Computed values

We ran r2SCAN+U+rVV10 on PbFe<sub>7</sub>(SO<sub>4</sub>)<sub>8</sub>(OH)<sub>7</sub>·H<sub>2</sub>O [P1] and found that its net magnetic moment μ is 0.00 Bohr magnetons per atom. We ran r2SCAN+rVV10 on Al<sub>2</sub>F<sub>6</sub>H<sub>3</sub>Rb<sub>3</sub> [P6<sub>3</sub>/m] and found that its formation energy per atom is -2.47 eV/atom. When CoN<sub>2</sub>Sr<sub>2</sub> [I4/mmm] is calculated with DFT (r2SCAN), the density is 4.70 g/cm³, the decomposition energy (negative if stable) is -3 meV per atom and the cohesive energy of the solid is 4.26 eV/atom. We ran hybrid DFT (HSE06) on K2MgSnO4 [Pc] and found that its atomic volume is 17.6 Å³ per atom. We ran DFT-LDA on Ag<sub>2</sub>Au<sub>3</sub>Ba [P6/mmm] and found that its formation energy per atom is -0.36 eV/atom. When PdSb<sub>2</sub>Sc<sub>2</sub> [R3m] is calculated with r2SCAN+rVV10, the atomic volume is 23.1 Å³ per atom. When Ta14NbSn [Cmmm] is calculated with DFT (r2SCAN), the density is 15.66 g/cm³, the decomposition energy (negative if stable) is 43 meV per atom, the cohesive energy of the solid is 7.58 eV/atom and the DOS at the Fermi level is 1.12 per eV per atom. We ran DFT (r2SCAN) on Nd<sub>4</sub>O<sub>5</sub>Se [P-3m1] (remark: 4f levels left out) and found that its computed band gap is 2.62 eV. We ran r2SCAN+rVV10 on Tl<sub>2</sub>S (dithallium sulfide) [P6<sub>3</sub>/mmc] and found that its atomic volume is 30.5 Å³ per atom. Measurements on Tl2S (R3) find a volume of 28.91 Å³/atom (diffraction). When La3Os4Ir2 [P-3m1] is calculated with r2SCAN+rVV10, the net magnetic moment μ is 0.00 Bohr magnetons per atom. When Ag3In4O8 [R-3m] is calculated with HSEsol, the net magnetic moment μ is 0.07 Bohr magnetons per atom. When AlLi<sub>2</sub>Pd [P4<sub>2</sub>/mmc] is calculated with DFT (r2SCAN), the density is 4.36 g/cm³, the decomposition energy (negative if stable) is 2 meV per atom, the cohesive energy of the solid is 3.24 eV/atom and the DOS at the Fermi level is 0.28 per eV per atom. When Mg<sub>9</sub>MnO<sub>10</sub> [Cmmm] is calculated with r2SCAN+U, the G is 124 GPa and the Young's modulus is 298 GPa. When CuO<sub>4</sub>Tc [Pbcn] is calculated with r2SCAN+U+rVV10, the B<sub>0</sub> is 68 GPa. When Cu<sub>3</sub>KO<sub>12</sub>Rh<sub>6</sub> [P-62m] is calculated with DFT (r2SCAN), the atomic volume is 13.3 Å³ per atom. When the (110) As<sub>2</sub>BaSn surface [I4/mcm] is calculated with r2SCAN+rVV10, the surface energy γ is 0.62 J/m².